DFT-r2SCAN run on Br3 Cl3 La2 in P6̄, 3:3 superlattice finished: average volume per atom = 29.3 A^3/atom
DFT-PBEsol run on Au1 Na1 O1 Rb2 in P4/mmm finished: average volume per atom = 28.0 A^3/atom
DFT-PBEsol run on Nb1 P2 Re1 in Pmm2 finished: average volume per atom = 14.6 A^3/atom
MACE-MPA-0 (machine-learned potential) run on S1 Se1 Sr1 in Cmmm, 1:1 superlattice finished: average volume per atom = 29.5 A^3/atom
DFT-PBE run on Nb2PSbS2 in Cm finished: average volume per atom = 19.4 A^3/atom
DFT-PBE run on As1 B2 In2 N2 Sb1 in R3m, 1:1 superlattice finished: average volume per atom = 16.6 A^3/atom
DFT (LDA) run on C2 Hf3 N2 Zr3 in Pm, 1:1 superlattice finished: average volume per atom = 14.1 A^3/atom
DFT-PBE run on Ag2AuAs in Cmcm finished: average volume per atom = 21.0 A^3/atom
EAM (force field) run on Co1 Cu2 Ni4 Pt1 in P3m1, 2:2 superlattice finished: average volume per atom = 11.6 A^3/atom
revPBE run on Al1 In1 O3 in Cm finished: average volume per atom = 12.1 A^3/atom
revPBE run on C2 Nb1 Ta2 V1 in P3m1, 2:2 superlattice finished: average volume per atom = 13.5 A^3/atom
DFT-r2SCAN run on In1 N3 Si1 Zn1 in Cc finished: average volume per atom = 11.8 A^3/atom
rVV10 run on Mo1 S4 Ta1 in Cm finished: average volume per atom = 19.1 A^3/atom
DFT-PBE run on CuAu-ordered GaInP2 in P-4m2 finished: average volume per atom = 23.5 A^3/atom
DFT-PBEsol run on Ni2PAs in P-6m2 finished: average volume per atom = 13.0 A^3/atom
DFT-PBEsol run on cubic perovskite CsHgF₃ finished: average volume per atom = 19.5 A^3/atom [experiment: volume 19.09 Å³/atom (diffraction)]
GFN1-xTB (tight binding) run on Al2AsP in P3m1, 4 + 4 superlattice finished: average volume per atom = 21.5 A^3/atom
PET-OMat-S (machine-learned potential) run on As1 Ga3 Sb2 in P4̄m2 finished: average volume per atom = 27.9 A^3/atom
DFT-r2SCAN run on Cd4 Pd1 Pt1 Zn2 in Pmm2, 2:2 superlattice finished: average volume per atom = 17.2 A^3/atom
DFT-PBEsol run on Fe1 Ni1 in P6̄m2 finished: average volume per atom = 10.7 A^3/atom [experiment: Fe1 Ni1 (P4/mmm): volume 11.49 Å³/atom (diffraction)]
PBE+D3(BJ) run on S1 Se7 Ta2 W2 in Cm, 1:1 superlattice finished: average volume per atom = 20.3 A^3/atom
DFT-PBE run on Hg1 S1 Se1 Zn1 in R3m, 2:2 superlattice finished: average volume per atom = 25.2 A^3/atom
DFT (LDA) run on alpha-elemental tantalum finished: average volume per atom = 17.2 A^3/atom [experiment: volume 18.01 Å³/atom (diffraction)]
DFT-PBE run on LaCo2Ge2 in I4/mmm finished: average volume per atom = 17.3 A^3/atom
DFT-PBE run on Co2 Ge3 Ni2 Si1 in P1, 2:2 superlattice finished: average volume per atom = 13.1 A^3/atom
DFT-PBEsol run on Ga1 In1 Se2 in Pmn2₁ finished: average volume per atom = 23.5 A^3/atom
AM05 run on C1 Nb1 S1 Ta1 in Imm2 finished: average volume per atom = 13.1 A^3/atom
DFT-PBEsol run on CuPt-ordered Ga₂PAs finished: average volume per atom = 21.3 A^3/atom
DFT-PBE run on Cs1 I6 K1 Sn2 in P4/mmm, 1:1 superlattice finished: average volume per atom = 49.6 A^3/atom
TPSS run on fcc platinum finished: average volume per atom = 15.3 A^3/atom [experiment: volume 15.09 Å³/atom (diffraction)]
DFT-PBEsol run on Hg1 Mg1 S2 in P6₃mc finished: average volume per atom = 24.0 A^3/atom
SevenNet-0 (machine-learned potential) run on S4 Se1 Te3 Zr4 in Cm finished: average volume per atom = 27.2 A^3/atom